Computed values

With r2SCAN+D3(BJ)-ATM+SOC, we obtain for SZO (SrZrO3) (Pnma, No. 62) an average volume per atom of 13.8 Å3/atom. In the lab, it shows a volume of 13.79 Å³/atom (diffraction).

Calculations on CaBi (P6_3/mmc, No. 194) ((0001) in-plane biaxial strain of -0.8%) with r²SCAN yield an average volume per atom of 34.3 Å3/atom.

With PET-OMat-S (machine-learned potential), we obtain for Pb2ZnSn2S5 (R-3m, No. 166) an average volume per atom of 23.9 Å3/atom.

Calculations on CdSb2PbO6 (R3) with GGA-PBEsol yield an average volume per atom of 15.7 Å3/atom.

Calculations on InGaAl2Sb4 (Amm2, No. 38) with LDA yield an average volume per atom of 29.5 Å3/atom.

With r²SCAN, we obtain for Hf3Zr (P-6m2, No. 187) an average volume per atom of 22.6 Å3/atom.

With rSCAN, we obtain for HfNbZn2 (Fm-3m, No. 225) an average volume per atom of 16.8 Å3/atom.

With LDA, we obtain for MgHgS2 (P-4m2) an average volume per atom of 23.2 Å3/atom.

Calculations on NaLiH2S2 (C2) with MS-PBEl yield an average volume per atom of 19.7 Å3/atom.

Calculations on K2PtS2 (Cmc2_1, No. 36) (under 1 GPa pressure) with r²SCAN yield an average volume per atom of 24.3 Å3/atom. In experiments on K2PtS2 (Immm) at ambient pressure, the volume is 23.82 Å³/atom (diffraction).

With SG4, we obtain for KGaC (P63/mmc) an average volume per atom of 17.7 Å3/atom.

Calculations on Ba2CoAgC (P4/mmm, No. 123) with HSE yield an average volume per atom of 25.0 Å3/atom.

Calculations on Ba2ZrSnO6 (Fm-3m, No. 225) with HSE yield an average volume per atom of 14.3 Å3/atom.

With r²SCAN, we obtain for gallium(III) oxide (Ga2O3) (R-3, No. 148) an average volume per atom of 10.1 Å3/atom. In the lab, Ga2O3 (C2/m) shows a volume of 10.44 Å³/atom (273 K, diffraction).

With GGA-PBEsol, we obtain for ScTa3 (P6_3/mmc, No. 194) an average volume per atom of 19.1 Å3/atom.

With rev-vdW-DF2, we obtain for tin carbide (SnC) (P4_2/mnm, No. 136) an average volume per atom of 17.1 Å3/atom.